Calculated properties

Calculations on Tl3In2Cl2Br3 [No. 8] (+1.2% (001) biaxial strain) with CHGNet 0.3.0 (machine-learned potential) yield a volume of 36.1 Å³/atom.
With PET-OMat-S+D3(BJ) (machine-learned potential), we obtain for ZrSe2 (zirconium diselenide) [No. 166] (+0.75% (0001) biaxial strain) a volume of 25.3 Å³/atom.
Calculations on TaO (tantalum monoxide) [No. 166] with GGA-PBEsol yield a volume of 10.9 Å³/atom. Measurements on TaO (Fm-3m) find a volume of 10.81 Å³/atom (diffraction).
Calculations on Pb3MgSe2Te2 [No. 160] with r²SCAN yield a volume of 29.9 Å³/atom.
With GFN1-xTB (tight binding), we obtain for ordered Si0.5Sn0.5 [No. 44] (-4.5% uniaxial deformation along [001]) a volume of 28.3 Å³/atom.
With MACE-MPA-0 (machine-learned potential), we obtain for Mg2LiAlSe4 (magnesium lithium aluminum selenide) [No. 8] a volume of 25.5 Å³/atom.
Calculations on C4F12P2 [P-1] (at 1 GPa) with r2SCAN+D3(BJ) yield a volume of 12.4 Å³/atom.
With r2SCAN+SOC, we obtain for Mo2TaSi3 (molybdenum tantalum silicide) [No. 38] a volume of 14.7 Å³/atom.